Ru2PtCoAl4 (P4/mmm) was studied in DFT (LDA), where its calculated band gap equals 0.00 eV.
The (110) surface of Sr2Ru3O8 (C2/m) (5.4 Å film) was studied in HISS (remark: doubtful: this k-mesh is coarse for a metal), where its ionization potential equals 5.39 eV.
Within MS-B86bl, ordered Pt3Si0.25Ge0.75 (P-42m) (remark: doubtful: it includes the strain energy of another functional's geometry) is found to have an energy of mixing from Pt3Ge and Pt3Si in the I4/mcm structure of 3.016 meV/atom.
ScCrO4 (I41/amd) was studied in DFT-PBEsol, where its density of states within about 0.4 eV of the Fermi level equals 0.406 states/eV per atom, its spin polarisation near the Fermi level equals 89.14 %, its shear modulus (Hill average) equals 50.93 GPa, its Young's modulus (Hill average) equals 138.1 GPa, its elastic constant C11 equals 237.7 GPa and its elastic constant C12 equals 101.3 GPa.
Within DFT (LDA), AgHg2AlTe4 (I-42m) is found to have a calculated gap between filled and empty levels of 0.000 eV.
Within DFT-r2SCAN, ZrTi6N7 (I4/mmm) is found to have a formation energy of -1.91 eV per atom.
Within vdW-DF, antimony incorporated on the tin sublattice (SbSn) in BaPtGaSn2 (I4mm) (10% Sb) is found to have a density of states within about 0.4 eV of the Fermi level of 0.335 states/eV per atom.
Within GAM, Y3Te2Se (I4/mmm) is found to have a density of states within about 0.2 eV of the Fermi level of 0.497 states/eV per atom.
In the lab, NpSb2 (Cmce) shows an ordered moment of 1.9 μB (LaSb2 type, for Np). NpSb2 (Cmce) was studied in PBEsol+SOC, where its density of states within about 0.4 eV of the Fermi level equals 1.883 states/eV per atom, its largest spin moment on one atom equals 3.223 μB and its largest orbital moment on one atom, in size equals 3.291 μB.
NbCr2Mn3Ru6 (C2/m) was studied in DFT-HSE06, where its net magnetic moment equals 1.28 μB per atom.
A neutral La-on-Hf antisite in La2HfO5 (Cmcm) (48-atom cell) was studied in DFT-r2SCAN, where its mean outward shift of the defect site's first shell of neighbours equals 0.242 Å and its largest shift of a host atom equals 0.295 Å.
AgOF (010) (C2/m) (9.6 Å film) was studied in HISS (remark: doubtful: it includes the strain energy of another functional's geometry), where its surface energy equals 0.28 J/m².
Within DFT-PBEsol, Ge3Se5O (P1) is found to have a mean electron effective mass of 0.63 electron masses.
Ba2AuSi (R3m) was studied in PET-MAD-S 1.6 (machine-learned potential), where its volume equals 39.9 Å³ per atom.
Hafnium incorporated on the manganese sublattice (HfMn) in MnGa4 (R-3m) (1 in 6) was studied in DFT-r2SCAN (remark: doubtful: it includes the strain energy of another functional's geometry), where its substitution energy equals 1.33 eV.
Within r²SCAN+D3(BJ)-ATM, a neutral Cd vacancy (next to 3 S and 1 Se) in Cd3Zn2SSe4 (Cm) (30-atom cell, from the pure elements) (remark: doubtful: it includes the strain energy of another functional's geometry) is found to have a formation energy of 4.23 eV.
A (001)-oriented film of SrZn (about 12 Å thick, with Hg for the outermost Zn) was studied in DFT-PBEsol, where its work function equals 2.85 eV.
YbIn3 (111) (Pm-3m) (13.2 Å film) was studied in SevenNet-0 (machine-learned potential), where its surface energy equals 0.47 J/m².
Within EAM (force field), Pd4Au4Ag (I4/mmm) (remark: without LO-TO splitting) is found to have a highest zone-center phonon frequency of 164 cm⁻¹.
Y3Rh2Au3 (10-10) (P-62m) (18.5 Å film) was studied in DFT-r2SCAN, where its surface energy equals 1.52 J/m².
Within DFT-r2SCAN, the (0001) surface of Fe9PtPd2 (P-3m1) (12.7 Å film) is found to have a work function of 4.90 eV.
A 2D slab of GeP (P-3m1) (2 layers) was studied in r²SCAN+D3(BJ), where its cleavage energy equals 0.30 J/m².
A neutral silicon monovacancy (VSi) (site 4 of 4) in NbW3Si8 (P4/mmm) (48-atom cell) was studied in DFT-PBEsol, where its density of states within about 0.4 eV of the Fermi level equals 0.301 states/eV per atom.
As measured, UPd2Si2 (I4/mmm) has an ordered moment of 1.96 μB (powder, for U, 4.2 K, neutron diffraction). UPd2Si2 (Fmmm) was studied in DFT-HSE06, where its density of states within about 0.4 eV of the Fermi level equals 0.429 states/eV per atom and its largest spin moment on one atom equals 1.973 μB.